DFT results

CdRb2O2 (010) surface (Pbcn), 9.5 Å film by HSEsol -> computed band gap Eg 2.0 eV
PtSc6Se2 (10-10) surface (P-62m), 12.9 Å film by optB88-vdW -> density of states within about 0.2 eV of the Fermi energy 1.129 states/eV per atom
ZnCo4 (100) surface (I4/m), 8.3 Å film by HISS -> computed band gap Eg 0.0 eV
CdAuCsSe2 (C2/m), neutral cadmium-on-gold antisite (Cd_Au), 30-atom cell by DFT-r2SCAN -> average outward displacement of the defect's nearest neighbors 0.061 Å, max. displacement of host atoms 0.229 Å
monoclinic wolframite-type copper(II) tungstate by DFT-PBEsol (remark: not the ground state) -> volume per atom 11 Å³/atom; vs observed: CuWO4 (P-1): volume = 11.02 Å³/atom (diffraction)
NiMgO3 (100) surface (Pnma), 5.1 Å film by DFT-r2SCAN -> VBM depth below vacuum 6.4 eV
VW3S4Se4 (Cm), neutral missing tungsten atom (Va_W) (site 1 of 3), 24-atom cell by HSE12s (remark: doubtful: the cells may be in different spin or electronic states, so their differences needn't come from the stated change) -> density of states within about 0.4 eV of the Fermi energy 0.263 states/eV per atom
L12 Fe3Ge, bismuth-for-iron substitution (Bi_Fe), 4.17% Bi by DFT (LDA) -> density of states within about 0.4 eV of the Fermi energy 0.878 states/eV per atom, degree of spin polarisation around EF -35.13 %, total spin magnetic moment of the cell 56.42 μ_B, largest local magnetic moment (spin contribution) 2.588 μ_B
YNiIn (P-62m), (10-10) surface, 6.4 Å film by DFT-HSE06 -> computed band gap Eg 0.0 eV
Sc6P3As2Sb (C2/m), neutral missing scandium atom (v_Sc) (next to 2 As, 3 P and 1 Sb), 36-atom cell by DFT-r2SCAN -> density of states within about 0.4 eV of the Fermi energy 0.245 states/eV per atom
ordered Sr0.5Ca1.5Zn (110) surface (P4mm), 10.5 Å film by optPBE-vdW (remark: doubtful: it includes the strain energy of another functional's geometry) -> surface formation energy 0.6 J/m^2
Ru4FeGa5 (P4/mmm), (110) surface, 6.3 Å film by DFT-PBEsol -> density of states within about 0.2 eV of the Fermi energy 0.963 states/eV per atom, degree of spin polarisation around EF -4.74 %, largest local magnetic moment (spin contribution) 2.339 μ_B
RaPtBr5Cl (Cm) by mBEEF -> hole eff. mass (directional harmonic avg.) 1.913 m0, energy of mixing ΔE_mix (reference states: RaPtCl6 and RaPtBr6, both in space group R-3m) 1.490 meV per atom
MnMg2I6 (P-31m), 2D slab, 1 layer by PBEsol+DMFT -> computed band gap Eg 4.1 eV
W8Nb2Ta (110) surface (C2/m), 9.3 Å film by DFT-HSE06 -> computed band gap Eg 0.0 eV
Ru3Nb5 (110) surface (P4/mmm), 11.2 Å film by DFT-r2SCAN -> avg. NN distance rNN 2.655 Å, slab thickness between the outermost nuclei 9.207 Å, shortest interatomic distance 2.519 Å
Co3NiAu2Cu2N2 (Fmmm) by DFT-r2SCAN -> volume per atom 11 Å³/atom
CuSc5S8 (F-43m), neutral missing scandium atom (v_Sc) (4-fold site), 28-atom cell by PBEsol+DMFT -> largest persistent d-electron local moment in the paramagnet 0.002 μ_B, largest instantaneous d-shell magnetic moment 0.203 μ_B
Ag2WSe4 (I-42m) by r²SCAN+rVV10 -> conduction-band effective mass 1.23 m0
AlGa3La3 (P-1), strontium-for-lanthanum substitution (Sr_La) (next to 4 Al and 7 Ga), 1 in 12 by DFT-PBEsol -> substitution energy E_sub 0.6 eV
TaCo2 (Fd-3m) by PBEsol+DMFT -> largest persistent d-electron local moment in the paramagnet 0.230 μ_B, largest instantaneous d-shell magnetic moment 1.477 μ_B
Cd4SeSPo2 (I-4) by HISS+SOC -> volume per atom 32 Å³/atom
PoGa2Se4 (I4/m), (100) surface, 7.5 Å film by DFT-r2SCAN -> surface formation energy 0.2 J/m^2
Au2Pd6Pt (100) surface (C2/m), 4.2 Å film by DFT (LDA) -> work function 5.2 eV
PtZrSSe3 (Pm), 2D slab, 1 layer by MS1 (remark: doubtful) -> VBM depth below vacuum 5.6 eV
MoV (001) surface (Fd-3m), 10.6 Å film by LDA+SOC (remark: doubtful: it includes the strain energy of another functional's geometry) -> surface formation energy 3.7 J/m^2
BaRhGe3 (I4mm), (100) surface, 4.5 Å film by r²SCAN+D3(BJ)-ATM -> surface formation energy 0.9 J/m^2
ordered Mn5Ge1.5Si1.5 (P-62m), neutral germanium-on-silicon antisite (Ge_Si), 32-atom cell, from the pure elements by DFT-r2SCAN -> energy of formation 0.5 eV
KBaHgSb (F-43m), neutral Ba-on-K antisite, 32-atom cell by DFT-HSE06 -> computed largest eigenvalue gap in the neighborhood of the Fermi level 1.048 eV, computed HOMO-LUMO gap 0.000 eV
Mg2AuSn (P4/mmm), (110) surface, 11.5 Å film by DFT-HSE06 (remark: doubtful) -> density of states within about 0.2 eV of the Fermi energy 0.339 states/eV per atom
Mn10FeNiCo8 (I4/mmm) by DFT-PBEsol -> density of states within about 0.4 eV of the Fermi energy 0.936 states/eV per atom, degree of spin polarisation around EF 63.81 %, largest local magnetic moment (spin contribution) 2.786 μ_B, energy of mixing ΔE_mix (reference states: Mn5FeCo4 and Mn5NiCo4, both in space group P4/mmm) 5.733 meV per atom
HgZn2Se3 (Cc), S substituting for Se (site 2 of 3), 1 in 18 by DFT-HSE06 (remark: doubtful: it includes the strain energy of another functional's geometry) -> substitution energy E_sub 0.0 eV